Simulation summary

Crystal	Space group	Method	Result	measured
monoclinic K3Nd2Se6Tm	C2/m	r2SCAN+rVV10 shifted to the HSE06 gap	refractive index at long wavelengths 2.29; electronic permittivity 5.23; refractive index at 589 nm 2.44; birefringence at long wavelengths 0.135; birefringence at 589 nm 0.188; Abbe number 10	-
monoclinic Te3Y2	C2/c	r2SCAN+rVV10 shifted to the HSE06 gap	refractive index at long wavelengths 2.91; electronic permittivity 8.48; refractive index at 589 nm 3.71; birefringence at long wavelengths 0.042; birefringence at 589 nm 0.174; onset of direct absorption at 1 per μm 1.82 eV	-
tetragonal Li2N4PV	I-4	r2SCAN shifted to the HSE06 gap	refractive index at long wavelengths 2.40; electronic permittivity 5.74; refractive index at 589 nm 2.53; birefringence at long wavelengths 0.080; birefringence at 589 nm 0.085; Abbe number 14	-
monoclinic AgCuSe3Zr	P21/m	r2SCAN shifted to the HSE06 gap	refractive index at long wavelengths 3.22; electronic permittivity 10.4; refractive index at 589 nm 4.08; birefringence at long wavelengths 0.348; birefringence at 589 nm 0.282; onset of direct absorption at 1 per μm 1.34 eV	-
monoclinic CmPO4	P21/c	r2SCAN shifted to the HSE06 gap	refractive index at long wavelengths 1.79; electronic permittivity 3.21; refractive index at 589 nm 1.81; birefringence at long wavelengths 0.039; birefringence at 589 nm 0.040; Abbe number 78	-
triclinic CLiNaO3	P1	r2SCAN shifted to the HSE06 gap	refractive index at long wavelengths 1.52; electronic permittivity 2.31; refractive index at 589 nm 1.53; birefringence at long wavelengths 0.146; birefringence at 589 nm 0.154; Abbe number 67	CLiNaO3 (triclinic): size of the birefringence = 0.126 (single crystal, approximate)
monoclinic InSe	-	r2SCAN+rVV10 shifted to the HSE06 gap	refractive index at long wavelengths 3.10; electronic permittivity 9.61; refractive index at 589 nm 3.70; birefringence at long wavelengths 0.474; birefringence at 589 nm 1.000; onset of direct absorption at 1 per μm 1.89 eV	InSe (layered, R3m): electronic permittivity = 7 (along c, reflectivity)
triclinic FeO12V4	P1	r2SCAN+U shifted to the HSE06 gap	refractive index at long wavelengths 2.12; electronic permittivity 4.52; refractive index at 589 nm 2.23; birefringence at long wavelengths 0.179; birefringence at 589 nm 0.231; onset of direct absorption at 1 per μm 2.85 eV	-
cubic FeH6Mg2	Fm-3m	r2SCAN shifted to the HSE06 gap	refractive index at long wavelengths 2.07; electronic permittivity 4.30; refractive index at 589 nm 2.12; Abbe number 36; onset of direct absorption at 1 per μm 5.12 eV; computed onset above band gap 0.86 eV	-
triclinic C14H12ClNO3S	P-1	r2SCAN+rVV10 shifted to the HSE06 gap	refractive index at long wavelengths 1.77; electronic permittivity 3.15; refractive index at 589 nm 1.82; birefringence at long wavelengths 0.227; birefringence at 589 nm 0.259; Abbe number 24	-
orthorhombic Cu3O5Sr2	Immm	r2SCAN shifted to the HSE06 gap	refractive index at long wavelengths 2.47; electronic permittivity 6.09; refractive index at 589 nm 2.76; birefringence at long wavelengths 0.816; birefringence at 589 nm 1.149; onset of direct absorption at 1 per μm 2.95 eV	-
Ba3Zr2TiO9	P-3m1	r2SCAN shifted to the HSE06 gap	refractive index at long wavelengths 2.11; electronic permittivity 4.46; refractive index at 589 nm 2.17; birefringence at long wavelengths 0.000; birefringence at 589 nm 0.001; Abbe number 28	-
orthorhombic CaO3Ti	Cmcm	r2SCAN shifted to the HSE06 gap	refractive index at long wavelengths 2.23; electronic permittivity 4.97; refractive index at 589 nm 2.32; birefringence at long wavelengths 0.009; birefringence at 589 nm 0.011; Abbe number 19	CaO3Ti (Pnma): electronic permittivity = 6 (from n squared); CaO3Ti (perovskite, Pnma): refractive index = 2.3, size of the birefringence = 0.017 (at 589 nm)
KPuSnS3	P21/m	r2SCAN+rVV10 shifted to the HSE06 gap	refractive index at long wavelengths 2.37; electronic permittivity 5.60; refractive index at 589 nm 2.63; birefringence at long wavelengths 0.319; birefringence at 589 nm 0.499; onset of direct absorption at 1 per μm 1.91 eV	-
B-type O3Tb2	-	r2SCAN shifted to the HSE06 gap	refractive index at long wavelengths 1.97; electronic permittivity 3.88; refractive index at 589 nm 2.00; birefringence at long wavelengths 0.041; birefringence at 589 nm 0.044; Abbe number 46	O3Tb2 (Ia-3): refractive index = 1.964 (at 589 nm); O3Tb2 (cubic C-type, Ia-3): electronic permittivity = 4.5
monoclinic As4Ca3Ge2	P21/c	r2SCAN shifted to the HSE06 gap	refractive index at long wavelengths 3.20; electronic permittivity 10.3; refractive index at 589 nm 4.08; birefringence at long wavelengths 0.184; birefringence at 589 nm 0.570; onset of direct absorption at 1 per μm 1.70 eV	-